Computed values

lanthanum yttriate (space group R-3c), at 2 GPa by r2SCAN meta-GGA -> unit-cell edge length a 6.033 Å, unit-cell edge length c 14.48 Å, density ρ 6.022 g/cm^3, average nearest-neighbor distance ⟨d_NN⟩ 2.249 Å, Y-site bond length averaged over the 6 nearest neighbours 2.235 Å
Sc4In3N7 (space group C2/m), +1% uniaxial strain along [010] by DFT (PBE) -> unit-cell edge length a 10.27 Å, cell length b 4.644 Å, unit-cell edge length c 7.250 Å, density ρ 6.045 g/cm^3, average nearest-neighbor distance ⟨d_NN⟩ 2.246 Å, minimum first-shell coordination distance d_min of N 2.201 Å
Ta2NbC3 (space group P-6m2), -2% uniaxial strain along [0001] by r2SCAN meta-GGA (remark: doubtful: the k-mesh, or the interpolation on it, may be too coarse) -> unit-cell edge length a 3.728 Å, unit-cell edge length c 12.94 Å, average nearest-neighbor distance ⟨d_NN⟩ 2.152 Å, minimum first-shell coordination distance d_min of C 2.150 Å, distance from C to its farthest first-shell neighbor 2.162 Å
PbHgSeTe (space group P6_3mc), +0.8% biaxial strain in the (0001) plane by PBE+D3(BJ) -> unit-cell edge length a 4.431 Å, unit-cell edge length c 16.68 Å, density ρ 7.194 g/cm^3, average nearest-neighbor distance ⟨d_NN⟩ 2.818 Å, minimum first-shell coordination distance d_min of Se 2.616 Å, distance from Se to its farthest first-shell neighbor 2.616 Å
In2GaAlN4 (space group I-4), -1.5% biaxial strain in the (001) plane by DFT (PBEsol) -> unit-cell edge length a 4.661 Å, unit-cell edge length c 9.451 Å, density ρ 6.184 g/cm^3, average nearest-neighbor distance ⟨d_NN⟩ 1.964 Å, minimum first-shell coordination distance d_min of Al 1.893 Å, distance from Al to its farthest first-shell neighbor 1.893 Å
ordered W0.5Mo0.5N (space group P3m1), -4.5% biaxial strain in the (0001) plane by DFT (PBEsol) -> unit-cell edge length a 2.775 Å, unit-cell edge length c 6.520 Å, density ρ 11.76 g/cm^3, average nearest-neighbor distance ⟨d_NN⟩ 1.999 Å, minimum first-shell coordination distance d_min of N 1.996 Å, distance from N to its farthest first-shell neighbor 2.046 Å
B2 ScRu (space group Pm-3m) by DFT (PBEsol) -> unit-cell edge length a 3.169 Å, density ρ 7.619 g/cm^3, average nearest-neighbor distance ⟨d_NN⟩ 2.744 Å, minimum first-shell coordination distance d_min of Ru 2.744 Å, distance from Ru to its farthest first-shell neighbor 2.744 Å; vs experiment: a = 3.203 Å (diffraction), density 7.4 g/cm³ (B2)
InGaAsSb (space group Pm) by DFT (PBEsol) -> unit-cell edge length a 6.101 Å, cell length b 4.303 Å, unit-cell edge length c 8.638 Å, density ρ 5.582 g/cm^3, average nearest-neighbor distance ⟨d_NN⟩ 2.569 Å, ∠(a, c) of the conventional cell 90.04 deg
Cd4SSe2Te (space group P3m1), -2% biaxial strain in the (0001) plane by DFT (PBEsol) -> unit-cell edge length a 4.245 Å, unit-cell edge length c 14.43 Å, density ρ 5.660 g/cm^3, average nearest-neighbor distance ⟨d_NN⟩ 2.602 Å, minimum first-shell coordination distance d_min of Se 2.612 Å, distance from Se to its farthest first-shell neighbor 2.642 Å
ScPb2NbO6 (space group Pmm2), +1.6% uniaxial strain along [010] by r2SCAN meta-GGA -> unit-cell edge length a 4.011 Å, cell length b 8.217 Å, unit-cell edge length c 4.245 Å, density ρ 7.694 g/cm^3, average nearest-neighbor distance ⟨d_NN⟩ 2.045 Å, distance from Nb to its farthest first-shell neighbor 2.029 Å
NaLiNb2O6 (space group R3), +3.6% biaxial strain in the (0001) plane by DFT (PBEsol) -> unit-cell edge length a 5.528 Å, unit-cell edge length c 13.57 Å, density ρ 4.326 g/cm^3, average nearest-neighbor distance ⟨d_NN⟩ 1.972 Å, minimum first-shell coordination distance d_min of Nb 1.886 Å, distance from Nb to its farthest first-shell neighbor 2.132 Å
Au3Sn (space group P-6m2), at 10 GPa by DFT-LDA -> unit-cell edge length a 2.938 Å, unit-cell edge length c 9.298 Å, density ρ 16.95 g/cm^3, average nearest-neighbor distance ⟨d_NN⟩ 2.851 Å, minimum first-shell coordination distance d_min of Sn 2.931 Å, distance from Sn to its farthest first-shell neighbor 2.938 Å
ordered PdGe0.5Si0.5 (space group Pmn2_1) by DFT (PBEsol) -> unit-cell edge length a 3.499 Å, cell length b 5.660 Å, unit-cell edge length c 6.149 Å, density ρ 8.552 g/cm^3, average nearest-neighbor distance ⟨d_NN⟩ 2.460 Å
Pt4SSe3Te4 (space group P3m1) by PBE+D3(BJ) -> unit-cell edge length a 3.898 Å, unit-cell edge length c 19.48 Å, density ρ 10.11 g/cm^3, average nearest-neighbor distance ⟨d_NN⟩ 2.598 Å, minimum first-shell coordination distance d_min of Se 2.552 Å, distance from Se to its farthest first-shell neighbor 2.579 Å
CdZn5S4Se2 (space group P3m1), -0.8% uniaxial strain along [1-100] by DFT (PBE) -> unit-cell edge length a 3.948 Å, unit-cell edge length c 19.59 Å, density ρ 4.529 g/cm^3, average nearest-neighbor distance ⟨d_NN⟩ 2.386 Å, minimum first-shell coordination distance d_min of Se 2.453 Å, distance from Se to its farthest first-shell neighbor 2.663 Å
ZrTa6C7 (space group R-3m) by DFT (PBEsol) -> unit-cell edge length a 3.160 Å, unit-cell edge length c 54.22 Å, density ρ 13.40 g/cm^3, average nearest-neighbor distance ⟨d_NN⟩ 2.227 Å, minimum first-shell coordination distance d_min of C 2.214 Å, distance from C to its farthest first-shell neighbor 2.302 Å